First-principles data

Calculations on BaZnPF in P4/nmm with HSE06 hybrid DFT yield a calculated bandgap of 1.22 eV.
With r2SCAN meta-GGA, we obtain for Na<sub>2</sub>RhSb in F-43m, cubic a cell volume per atom of 18.9 Å3/atom.
Calculations on Ta<sub>3</sub>In in P4/mmm, tetragonal with DFT (PBEsol) yield a cell volume per atom of 18.4 Å3/atom.
With r2SCAN meta-GGA, we obtain for HfBe5 in P6/mmm an electrical resistivity due to phonon scattering at 300 K in the direction of highest conductivity, calculated with r²SCAN of 26.64 μΩ cm, a ratio of the largest to the smallest principal resistivity calculated with r2SCAN of 1.01, an electron-phonon resistivity at 77 K in the Ziman approximation of 3.31 μΩ cm, a phonon-limited (1/ρ)(dρ/dT) at T = 300 K from r2SCAN of 0.44 % per K, a r2SCAN Drude scattering time τ at 300 K of 12.4 fs and an intraband plasma energy at the r2SCAN level of 3.84 eV.
With HSE06 hybrid DFT, we obtain for Ba2InNbO6 in Fm-3m a calculated bandgap of 5.12 eV.
Calculations on TaNbSe<sub>2</sub>Cl<sub>2</sub> in P3m1, trigonal with HSE06 hybrid DFT yield a calculated E<sub>g</sub>^dir of 1.56 eV.
Calculations on ErRu3C in Pm-3m with r2SCAN meta-GGA yield a bulk modulus of 239 GPa.
With DFT-LDA, we obtain for LuTa3C3N in P4/nmm a formation energy of -1.03 eV/atom.
With r²SCAN+D4, we obtain for wurtsalt ZnZrN<sub>2</sub> in P3m1, trigonal a calculated Kane energy E<sub>P</sub> of the lowest direct interband transition of 1.01 eV and a calculated absorption onset relative to the band gap of 0.63 eV.
Calculations on CrSBr in P42/mmc (transition: Curie) with r²SCAN fit to orders, mean field yield a mean-field T<sub>C</sub> from exchange constants fitted to the energies of magnetic configurations of 262 K.
With Boltzmann equation in PET-MAD, on a structure that the potential relaxed and DFT didn't, we obtain for CaAgSb in Pnma (temperature: 300) a fractional contribution of the wave-like channel to κ<sub>ph</sub> at T = 300 K from the BTE using a machine-learning potential (MLP) of 16 %, a relative contribution of four-phonon processes to the scattering of heat-carrying modes at 300 K, from the Boltzmann transport equation with a machine-learned potential of 15 % and a mean free path above which phonons carry half of the heat at 300 K (Boltzmann transport, machine-learned potential) of 12.8 nm.
Calculations on TlGa<sub>2</sub>S<sub>2</sub> in P-6m2, hexagonal with r²SCAN+rVV10 yield a magnetic moment of 0.00 μB per atom.
Calculations on TlI5 in P-1 with r²SCAN+rVV10 yield a mass density of 5.27 g/cm3 and a cohesive energy (E<sub>coh</sub>) of 1.80 eV/atom.
Calculations on SrTa<sub>4</sub>O<sub>11</sub> in P6<sub>3</sub>22, hexagonal with HSE06 hybrid DFT yield a calculated E<sub>g</sub>^dir of 5.24 eV and a calculated band gap including spin-orbit coupling of 4.92 eV.
With an independent-particle absorption spectrum (r²SCAN, shifted to HSE06's gap), we obtain for KCuH3 in I4/mmm (remark: by direct transitions alone, 0.09 eV above the indirect gap) a photon energy at α = 1 × 10⁴ cm⁻¹ of 1.20 eV.
With HSE06 hybrid DFT, we obtain for ZrF4 in P21/c a calculated bandgap of 7.85 eV.
Calculations on NiRhBe2 in Fm-3m with DFT (PBEsol) yield a cell volume per atom of 9.5 Å3/atom.
Calculations on AlSnSbO<sub>6</sub> in P312, trigonal with HSE06 hybrid DFT yield a calculated bandgap of 3.22 eV.
Calculations on NiP in Pbca, orthorhombic with r2SCAN meta-GGA yield a spin polarization P of the electric current (P < 0 for minority spin) of 0.0 %, a smallest unscreened plasma frequency for any polarisation direction of 2.34 eV, a max. eigenvalue of the ω<sub>p</sub> tensor of 2.83 eV, a ρλ of 26.6 10⁻¹⁶ Ω m², a minimum ρλ over the transport axes of 23.3 10⁻¹⁶ Ω m² and a (ρλ)_max (worst axis) of 29.3 10⁻¹⁶ Ω m².
With r2SCAN meta-GGA, we obtain for KIrS<sub>2</sub> in R-3m, rhombohedral a calculated E<sub>g</sub>^dir of 1.66 eV.
Calculations on Na<sub>8</sub>Ni<sub>3</sub>Ga<sub>4</sub> in P4/nmm, tetragonal with r²SCAN+rVV10 yield a cell volume per atom of 25.8 Å3/atom.
When Ba2PbO4 (I4/mmm) is measured, the band gap is 1.7 eV (tetragonal, powder). With DD-RSH-CAM with spin-orbit coupling, we obtain for Ruddlesden-Popper Ba<sub>2</sub>PbO<sub>4</sub> in I4/mmm, tetragonal a calculated bandgap of 3.34 eV.
Calculations on Sr<sub>2</sub>PdTiO<sub>6</sub> in C2/m, monoclinic with PBEsol, of the electrons alone, at long wavelengths yield a refractive index of 2.955 and an optical birefringence of 0.046.
Calculations on LiNbF6 in R-3 with r²SCAN+rVV10 yield a calculated E<sub>g</sub>^dir of 6.18 eV.
With phonons alone in r²SCAN, at 300 K, we obtain for Heusler ScPd<sub>2</sub>In a mean free path of conduction electrons at 300 K with the r2SCAN meta-GGA of 6.6 nm.
With r2SCAN meta-GGA, we obtain for NaTiSbO<sub>5</sub> in Cc, monoclinic a calculated bandgap of 2.94 eV.
Calculations on Zr3Pd4As4 in P-43m with r²SCAN+rVV10 yield a magnetic moment of 0.00 μB per atom.
As measured, KSi2P3 (C2/c) has a volume of 22.44 Å³/atom (296 K, diffraction). With r2SCAN meta-GGA, we obtain for KSi2P3 in P-4m2 a cell volume per atom of 21.3 Å3/atom.
With HSE06 hybrid DFT, we obtain for InOF in Fddd, orthorhombic a calculated E<sub>g</sub>^dir of 3.11 eV.
With r²SCAN+rVV10, we obtain for ScTaCN in P4/nmm, tetragonal a cell volume per atom of 11.1 Å3/atom.
With r2SCAN meta-GGA, we obtain for TlSbS<sub>2</sub> in Cm, monoclinic a formation energy of -0.37 eV/atom.
With r²SCAN+rVV10, we obtain for Cs<sub>3</sub>(PF<sub>6</sub>)<sub>2</sub>I in R-3c, rhombohedral a calculated bandgap of 4.76 eV.